Y₂Ni₂Sn in Immm / r2SCAN+rVV10 / volume 20 Å³ per atom
elemental phosphorus in P1̄ / HSE06+D3 / volume 23 Å³ per atom; vs experimental value: volume = 26.47 Å³/atom (158 K, diffraction)
BiSc₃Te₂ in R3̄m / r2SCAN meta-GGA / volume 26 Å³ per atom
Sc₇Au₂Te₂ in Imm2 / r2SCAN meta-GGA / volume 23 Å³ per atom